crystal & space group & case & experiment & theory & remark & result \\
\hline
L12 Ni$_3$Sn & - & +3% equibiaxial strain in (001) & - & r2SCAN meta-GGA & - & frequency of the lowest Γ-point optical mode (negative values denote imaginary frequencies) 124.9 cm-1 \\
chalcopyrite silver aluminum telluride & - & +1.6% strain along the [110] axis, no transverse cell relaxation & - & r2SCAN meta-GGA & without LO-TO splitting & ω$_{max}$(Γ) 307 cm-1 \\
TaZrVN3 & P3 & - & - & r2SCAN meta-GGA & - & formation enthalpy -1.31 eV/atom \\
Sr$_2$Zn$_4$AlGaGe$_2$ & Amm2, No. 38 & - & - & PET-OMat-S (machine-learned potential) & - & average volume per atom 20.9 Å3/atom \\
Nb$_2$Mo$_3$ & R-3m, No. 166 & - & - & PET-OMat-S (machine-learned potential) & without LO-TO splitting & ω$_{max}$(Γ) 241 cm-1 \\
RbLiZnF6 & P312 & -1.5% uniaxial strain along [0001] & - & BEEF-vdW & - & theoretical E$_{gap}$ 0.00 eV \\
In4GaAs5 & I-4 & - & In0.8Ga0.2As (alloy, F-43m): highest zone-centre phonon 250 cm⁻¹ (far-infrared reflectivity) & MACE-MPA-0 (machine-learned potential) & without LO-TO splitting & ω$_{max}$(Γ) 229 cm-1 \\
PtAl & Pmmn, No. 59 & - & - & HSE06 hybrid DFT & - & average volume per atom 14.8 Å3/atom \\